Calculated properties

Formula & Space group & System & Theory & Aqueous decomposition free energy ΔG$_{pbx}$ at 0 V and pH 7 [eV/atom] & Dissolved plus gaseous atom fraction on an O- and H-free basis (pH = 7, E = 0 V) [%] & Pilling–Bedworth ratio for the O-containing solids formed at pH 7 and 0 V & Lower potential limit of aqueous stability at pH 7 [V] & Upper edge of the electrochemical stability window in pH 7 aqueous electrolyte [V] \\
\hline
AgGaHgSe$_{3}$ & C222$_{1}$ & pH: 7, window: potential & a Pourbaix diagram (r²SCAN, with tabulated energies of ions and oxides) & 0.00 & 0.0 & 0.0 & -0.02 & 0.20 \\